First-principles data

WMo3Se2Te6 (P3m1) | HSE06@PBE (remark: doubtful: the step to a band edge, which was taken from another method's bands, may not hold here) | theoretical band gap: 1.02 eV
Au (Fm-3m), +1.5% biaxial strain in the (001) plane | WC | density of states within about 0.2 eV of the Fermi level: 0.295 states/eV per atom | mean Fermi velocity: 13.17 10⁵ m/s
ZrTaCo6Al4 (Pmm2) | PET-OMat-S (machine-learned potential) (remark: without LO-TO splitting) | top optical phonon: 355 cm⁻¹
RuNiGe2 (P4/mmm) | SevenNet-l3i5 (machine-learned potential) | shear modulus (Hill average): 21.47 GPa | Young's modulus (Hill average): 61.74 GPa | elastic constant C11: 209.5 GPa | elastic constant C12: 186.5 GPa | elastic constant C13: 143.8 GPa | elastic constant C33: 168.9 GPa
CdCl2 (R-3m) | LDA | theoretical smallest direct gap: 3.732 eV [measured: band gap 6.4 eV (single crystal, near-normal-incidence reflectance)]
Ta2HfN3 (P-6m2), in the Ta2NbN3 lattice | PBEsol | theoretical band gap: 0.00 eV
quartz-type AlAsO4, +4.5% equibiaxial strain in (0001) | PBEsol | mean electron mass: 0.52 electron masses
Zn2VAsO7 (C2/m), ordering with C2/m symmetry, 0% of pairs unlike | PBEsol | energy relative to the Cm order: 11.28 meV/atom
RhPt (R-3m), -0.8% equibiaxial strain in (0001) | PBEsol | density of states within about 0.2 eV of the Fermi level: 1.657 states/eV per atom | mean Fermi velocity: 4.355 10⁵ m/s | energy relative to the unstrained cell: 3.266 meV/atom | mean in-plane stress, positive in tension: -4.246 GPa
orthorhombic PtSi, -1.5% equibiaxial strain in (010) | PBEsol | volume: 14.7 Å³ per atom [measured: unstrained PtSi (Pnma): volume 14.95 Å³/atom (diffraction)]
Mo2SeTe3 (P-6m2), +1% equibiaxial strain in (0001) | rev-vdW-DF2 | strain normal to the (0001) plane: -0.489 %
Hf2ZrSnO8 (P1) | PET-OMat-S (machine-learned potential) | volume: 12.0 Å³ per atom
double perovskite La2CrFeO6 (P2_1/c) | r2SCAN | net moment: 0.80 μB per atom
CaRh2O4 (Fd-3m), +3% [001]/[110] shear strain | PBE (remark: doubtful) | hole mass (harmonic mean over directions): 2.249 m_e
La2In (P6_3/mmc) | PBE | density of states within about 0.2 eV of the Fermi level: 1.597 states/eV per atom
V4AlC3 MAX phase (P63/mmc), +3% biaxial strain in the (0001) plane | PBE | theoretical band gap: 0.00 eV
β-CuBr (P6_3mc) | SevenNet-l3i5+D3(BJ) (machine-learned potential) | volume: 22.0 Å³ per atom [measured: volume 23.77 Å³/atom (diffraction)]
VMoC2 (P4/mmm) | MACE-MPA-0 (machine-learned potential) | volume: 9.8 Å³ per atom
alpha-SnCN2H5I3 (Amm2), -1.5% strain applied along the [010] axis | LDA | theoretical band gap: 0.29 eV
Sc4AlN5 (I4/mmm) | SevenNet-0 (machine-learned potential) | volume: 10.9 Å³ per atom
BaSrZr2O6 (P4/mmm) | PBE | density: 5.664 g/cm³ | mean distance to the nearest neighbour: 2.261 Å | lattice constant a: 4.194 Å | lattice constant c: 8.388 Å | mean distance from the Zr site to its 6 nearest neighbours: 2.097 Å
SnZnO2 (P4mm) | optB88-vdW+U | theoretical smallest direct gap: 1.913 eV
BaTeF6 (Fdd2), -1% uniaxial strain along [010] | PBEsol | volume: 15.8 Å³ per atom [measured: unstrained BaTeF6 (Fdd2): volume 16.11 Å³/atom (diffraction)]
RbO4I (F-43m) | PBE | theoretical smallest direct gap: 2.368 eV